Calculated properties

MACE-MPA-0 (machine-learned potential) predicts that ordered TiGa0.5Al0.5 [Fm-3m] (remark: doubtful: the cell is unstable against strain in DFT) has a stiffness matrix element C11 of 21.55 GPa, a stiffness matrix element C12 of 123.7 GPa and a stiffness matrix element C44 of 49.96 GPa.

optB88-vdW gives ordered Au2Sn0.5Si0.5Bi2 [Pm] a DOS within ~0.4 eV of E_F of 0.455 states/eV per atom.

rev-vdW-DF2 gives Pb2GeSn [R-3m] a DOS within ~0.4 eV of E_F of 0.248 states/eV per atom.

AM05 gives Zn2MnBa2As2O2 [I4/mmm] (+1% biaxial strain in the (001) plane) a DOS within ~0.2 eV of E_F of 0.177 states/eV per atom, a spin polarisation in the vicinity of the Fermi level of -48.95 % and a largest single-site spin moment (m_max) of 4.216 μ_B.

DFT-PBEsol gives AlB2N2P [I-4m2] (remark: without LO-TO splitting) an ω_max(Γ) of 937 cm-1.

DFT-PBEsol predicts that NbPt3 [P4/mmm] has a DOS within ~0.2 eV of E_F of 0.757 states/eV per atom, an average Fermi velocity of 5.813 10⁵ m/s, a shear modulus (VRH average) of 103.1 GPa, a polycrystalline Young's modulus (Hill) of 273.7 GPa, a stiffness matrix element C11 of 452.9 GPa and a stiffness matrix element C12 of 128.2 GPa.

DFT (r2SCAN) gives Al2Cu3Ag2 [C2/m] (-1% uniaxial strain along [001]) a maximum distance from Al to its first-shell neighbors of 2.987 angstrom and a mean transverse strain ε_trans of 0.465 %.

DFT-PBEsol predicts that Nb3Sb [Pm-3n] (at 4 GPa) has a v_L (polycrystal) of 5.950 km s⁻¹, a transverse acoustic velocity v_T in polycrystalline form of 3.203 km s⁻¹ and an elastic Debye temperature θ_D of 409.6 K. In the lab, Nb3Sb (Pm-3n) at ambient pressure shows a Debye temperature of 345 K (by calorimetry).

DFT (LDA) gives Ba4O3 [P-43m] (remark: doubtful: the gap is so narrow that the bands may be crossed or inverted) a calculated energy gap of 0.08 eV.

DFT (LDA) predicts that ordered Cd0.5Zn0.5Te [Pmm2] has a volume of 30.3 Å³ per atom.

BLYP gives Au5Ti [Cmmm] (at 5 GPa) a calculated energy gap of 0.00 eV.

WC predicts that m-NbLaO4 has a calculated lowest direct bandgap of 3.890 eV. As measured, it has a band gap of 4.35 eV (monoclinic fergusonite, powder, UV-vis diffuse reflectance).

r2SCAN+SOC predicts that MoZrN [Pmn2_1] has a heat of formation of -0.86 eV/atom.

r2SCAN+D4 gives ordered Ba0.25Sr0.75S [Cmmm] a reciprocal of the direction-averaged inverse hole effective mass of 0.583 m_e.

TM predicts that zinc-blende Sn0.5Ge0.5 (+4.5% biaxial strain in the (001) plane) (remark: doubtful: the differences between the cells may be largely numerical noise or rounding) has a half-trace of the in-plane stress tensor (compression negative) of 3.171 GPa.

BEEF-vdW predicts that AlZnNiZr [P-3m1] has a heat of formation of -0.43 eV/atom.

r2SCAN+D3(BJ)-ATM gives cristobalite-type GeO2 [P4_12_12] (remark: without LO-TO splitting) an ω_max(Γ) of 943 cm-1. When GeO2 (rutile, P42/mnm) is measured, the highest zone-centre phonon is 870 cm⁻¹ (single crystal, B2g, Raman).

hybrid DFT (HSE06) gives ScRuIn [I4mm] a calculated energy gap of 0.77 eV.

DFT (r2SCAN) predicts that BaAuGe [P63/mmc] has a volume of 28.2 Å³ per atom.

PET-OMat-S (machine-learned potential) gives SnHf3C [Pm-3m] (remark: without LO-TO splitting) an ω_max(Γ) of 532 cm-1.

SevenNet-l3i5 (machine-learned potential) gives Ru3LuB [Pm-3m] a min. optical phonon freq. at Γ (imag. as negative) of -54.85 cm-1.

vdW-DF3-opt2 predicts that Au [Fm-3m] (+3% uniaxial strain along [110]) has a calculated energy gap of 0.00 eV. In experiments on unstrained Au (Fm-3m), the band gap is 0 eV (a metal, no gap).

hybrid DFT (HSE06) predicts that BiK2LiCl6 [R3] (on the lattice of LiAg2BiCl6) has a calculated energy gap of 4.66 eV.

PET-OMat-S (machine-learned potential) predicts that Si3C [Imm2] (on the lattice of Ge3C) (remark: without LO-TO splitting) has an ω_max(Γ) of 561 cm-1.